PET-OMAD-S (machine-learned potential) predicts that SnAlZn3Pt3 [No. 38] has a G_VRH of 24.16 GPa and a Young's modulus (Voigt–Reuss–Hill average) of 68.60 GPa. PBE predicts that In4Cu [No. 139] has a bulk modulus of 41 GPa. LDA predicts that TaSiC2 [Pm] has a DOS within ~0.4 eV of EF of 0.280 states/eV per atom. TPSS predicts that Cu3Au-type Au3Pd (-3% strain applied along the [001] axis) (remark: doubtful) has a DOS within ~0.2 eV of EF of 0.310 states/eV per atom. r2SCAN predicts that Li2Ag2Sn2Sb3As [Fmm2] has a calculated energy band gap of 0.00 eV. PBEsol predicts that Mn2TeO6 [P42/mnm] (-3% uniaxial strain along [110], other dimensions held) (remark: doubtful) has a DOS within ~0.4 eV of EF of 0.273 states/eV per atom and a spin polarization around the Fermi energy of -17.26 %. PBEsol gives RhNb [No. 51] (-1% strain applied along the [010] axis) a DOS within ~0.2 eV of EF of 0.990 states/eV per atom, a Fermi-surface average of vF of 4.122 10⁵ m/s, a strain energy Es of 1.461 meV/atom and a stress along the uniaxial loading direction (positive for tension) of -3.350 GPa. PET-OMat-S (machine-learned potential) gives Cs2Te [No. 225] a polycrystalline P-wave velocity of 2.076 km s⁻¹, a vt (polycrystal) of 1.076 km s⁻¹ and a Debye temperature derived from elastic moduli of 91.10 K. LDA gives HfSSe [P2/m] (+1.5% biaxial strain in the (100) plane) a strain energy Es of 4.146 meV/atom and a direction-averaged in-plane stress σip (positive for tension) of 2.308 GPa. PBE predicts that Co2LaBP [No. 63] has a highest spin moment of any atom of 0.000 Bohr magnetons. r2SCAN gives NbRuPb2O6 [No. 87] a DOS within ~0.2 eV of EF of 0.321 states/eV per atom, a spin polarization around the Fermi energy of -99.90 % and a highest spin moment of any atom of 0.827 Bohr magnetons. MACE-MPA-0 (machine-learned potential) gives NbScSr2O6 [No. 25] a volume per atom of 13.9 Å³/atom. PET-OMAD-S (machine-learned potential) gives WO3 [No. 63] a volume per atom of 14.0 Å³/atom. Experimentally, WO3 (P21/c) has a volume of 13.24 Å³/atom (diffraction). PBE+U predicts that BiGdCa2O6 [No. 225] has a cell length a of 8.598 Å. PBEsol gives NbZrPb2O6 [No. 99] a formation enthalpy of -2.30 eV atom⁻¹. LDA predicts that an atomically thin sheet of GaSe has an E_vac − E_CBM of 3.68 eV. GLLB-SC predicts that GeSi5C6 [No. 8] (remark: doubtful) has a conduction-band effective mass of 0.31 m0. PBEsol gives Zn2Cd2S3Se [No. 156] a volume per atom of 22.7 Å³/atom. r2SCAN predicts that BiAl2Se4 [No. 126] has a formation enthalpy of -0.87 eV atom⁻¹. PET-OMat-S (machine-learned potential) gives filled skutterudite Fe4BaSb12 a volume per atom of 23.2 Å³/atom. PBEsol predicts that VB2 [No. 191] (keeping the NbB2 lattice) has a DOS within ~0.2 eV of EF of 0.584 states/eV per atom and a Fermi-surface average of vF of 3.809 10⁵ m/s. HSE06 gives an atomically thin sheet of SnSe2 an E_vac − E_CBM of 4.95 eV. CHGNet 0.3.0 (machine-learned potential) gives NbTa5C6 [No. 47] (+1.5% (001) biaxial strain) a strain energy Es of 3.980 meV/atom and a direction-averaged in-plane stress σip (positive for tension) of 3.822 GPa. PBE+D3(BJ) gives ReMoSe4 [No. 187] a volume per atom of 19.3 Å³/atom. PBEsol predicts that PbSe2O5 [P21/c] (-0.5% uniaxial strain along [010]) has a calculated energy band gap of 2.95 eV. PET-OMAD-S (machine-learned potential) predicts that NbZrN2 [No. 141] (+3% (001) biaxial strain) has a volume per atom of 11.7 Å³/atom. BLYP predicts that Ga6SbBi5 [Cm] has a volume per atom of 35.7 Å³/atom. PBE predicts that cubic K2PtBr6 [Fm-3m] has a volume per atom of 32.6 Å³/atom. In experiments on it, the volume is 30.80 Å³/atom (diffraction). PBE+U gives Al9Fe3Eu [No. 12] a volume per atom of 15.5 Å³/atom. PBEsol predicts that LuPO4 [P6222] has a volume per atom of 13.6 Å³/atom. As measured, LuPO4 (I41/amd) has a volume of 11.45 Å³/atom (diffraction). PBEsol gives Zr2Al4C5 [No. 166] a DOS within ~0.4 eV of EF of 0.175 states/eV per atom. PBEsol gives AlScO3 [No. 140] (keeping the YAlO3 lattice) an average nearest-neighbor distance ⟨dNN⟩ of 1.959 Å and an avg. NN distance at the Sc site (8 neighbors) of 2.419 Å.